Simulation summary

formula; space group; expt.; method; remark; result
Gd2Ni17; P63/mmc; volume = 13.02 Å³/atom (diffraction); r²SCAN; -; volume 12.3 Å³ per atom
Sc3MnSe6; No. 146; -; r²SCAN; -; "electrons per atom (filled shells, Mn 3d) 5.3; band centre from the Fermi level (filled shells, Mn 3d) -3.26 eV; electrons per atom (filled shells, Sc 3d) 1.6; electrons per atom (filled shells, Se 4p) 4.8; band centre from the Fermi level (filled shells, Se 4p) -2.42 eV"
ZrCu3Cs2F12; No. 11; -; r2SCAN+U; -; net magnetic moment 0.00 μB per atom
Ir3NiZr2Si4; No. 115; -; r²SCAN; -; mean interband ε2 from 800 to 2500 nm 33
C10H14N8O5; Pmmn; -; r2SCAN with spin–orbit coupling; -; r2SCAN gap with the coupling 5.26 eV
TcAgCl5; No. 2; -; r2SCAN+rVV10; -; "electron mass within layers 0.98 m_e; electron density of states mass 4.7 m_e; effective density of conduction states at 300 K 2.6e+20 per cm³; distance to the next conduction band of its spin 0.12 eV; hole mass 2.9 m_e; hole mass within layers 2.5 m_e"
Tl2CuCdF6; I4/mmm; -; r²SCAN; -; "electron density of states mass 29 m_e; effective density of conduction states at 300 K 3.9e+21 per cm³; distance to the next conduction band of its spin 1.85 eV; hole mass 3.4 m_e; hole density of states mass 3.6 m_e; effective density of valence states at 300 K 1.7e+20 per cm³"
BaAg4In2; I4/mcm; -; r²SCAN; metallic, and in good metals electrons carry most of the heat; "bulk over shear modulus 3.21; longitudinal sound speed 3.33 km/s; transverse sound speed 1.56 km/s; mean sound speed 1.76 km/s; Debye temperature 182 K; minimum lattice thermal conductivity 0.44 W/(m K)"